Q: What does r²SCAN give for K3NaRu2O8 (space group C2/c)?
A: The bulk modulus B is 30 GPa.

Task: estimate the r²SCAN result for BaPt6P2 (space group Pa-3).
Answer: V/N 17.6 A^3/atom

Task: estimate the r²SCAN result for ZrNi4In (space group F-43m) (remark: the magnetic order is undecided).
Answer: magnetic moment per atom 0.04 μ_B/atom

Task: estimate the GGA-PBEsol result for a HoNiCu4(11-21) slab (space group P-6m2) (spin polarization neglected).
Answer: E_vac − E_F 4.14 eV

Q: What does r²SCAN give for Gd2S3-type Y2O3?
A: The V/N is 12.8 A^3/atom.
As measured, Y2O3 (Ia-3) has a volume of 14.89 Å³/atom (diffraction).

Task: estimate the r²SCAN result for Sc4O (space group Cmm2).
Answer: D_calc 3.36 g cm⁻³, energy relative to competing phases 20 meV per atom, cohesive energy (E_coh) 5.06 eV per atom and density of states at the Fermi level 0.60 per eV per atom

Task: estimate the HSE result for Ba3Mo2O9 (space group R-3c).
Answer: calculated direct gap E_g^dir 4.40 eV, calculated electronic band gap E_g with SOC included 4.35 eV, D_calc 5.98 g cm⁻³ and energy relative to competing phases 23 meV per atom

Task: estimate the r²SCAN result for GdAuTe2 (space group P-42_1m).
Answer: E_form -1.00 eV per atom

Task: estimate the isotropic Eliashberg theory in r²SCAN result for Ir2ZrSi (space group Cmcm).
Answer: isotropic Eliashberg T_c 0.7 K

Q: What does r²SCAN give for Ni20Zn3B6 (space group Fm-3m)?
A: The shear modulus G is 91 GPa and the E-modulus is 241 GPa.

Task: estimate the Boltzmann equation in the hybrid HSE06 result for stannite Cu2HgGeTe4 (space group I-42m) (temperature: 300).
Answer: mean ratio of phonon linewidth to phonon frequency at 300 K from the Boltzmann equation with HSE06 force constants 2.48 % and off-diagonal share of the lattice thermal conductivity at 300 K in an HSE06 BTE calculation 2.83 %

Task: estimate the strained cells' levels (r²SCAN, without spin-orbit coupling) result for AgZn2AlSe4 (space group I-42m).
Answer: deformation potential constant E_1 for electrons 5.8 eV

Q: What does HSE give for Ca3GeN3 (space group R-3)?
A: The calculated E_g is 1.26 eV.

Q: What does HSE give for Al(IO3)3 (space group P63)?
A: The calculated direct gap E_g^dir is 5.04 eV and the calculated electronic band gap E_g with SOC included is 4.85 eV.

Task: estimate the r²SCAN result for an Ag2MgGeTe4(103) slab (space group I-4).
Answer: surface energy σ 0.36 J/m^2

Task: estimate the HSE result for Ag2HgSiSe2S2 (space group Pmn2_1).
Answer: calculated direct gap E_g^dir 1.10 eV

Q: What does r²SCAN give for CaB2C6 (space group Fmm2)?
A: The largest principal value of the r2SCAN BTE lattice thermal conductivity tensor at 300 K is 83.69 W/(m·K).

Q: What does r²SCAN give for Au2InGaO4 (space group P-3m1)?
A: The E_form is -1.20 eV per atom.

Task: estimate the G₀W₀@r²SCAN, with spin-orbit coupling where it matters, at 300 K result for GaAl2N3 (space group Cm).
Answer: DOS mass of holes m_dh from G0W0 quasiparticle bands 2.58 m0

Q: What does r²SCAN give for Mg2Ni3Zn (space group P63/mmc)?
A: The shear modulus G is 50 GPa and the E-modulus is 132 GPa.

Q: What does perturbation theory (r²SCAN) give for 3R-ZrCl2?
A: The high-frequency dielectric constant used as input to AMSET is 8.9.

Q: What does phonons alone in r²SCAN, at 300 K give for TiIrSi (space group Pnma)?
A: The r2SCAN electron mean free path at 300 K is 1.2 nm.

Task: estimate the r²SCAN+rVV10 result for MgPd2 (space group Cmcm).
Answer: plasma frequency along the a axis 5.47 eV, plasma frequency along the b axis 5.03 eV, c-axis plasma energy ħω_p 4.63 eV and ħω_p (largest principal component) 5.47 eV

Task: estimate the r²SCAN+U result for BaCoF6 (space group R-3m).
Answer: E_form -2.80 eV per atom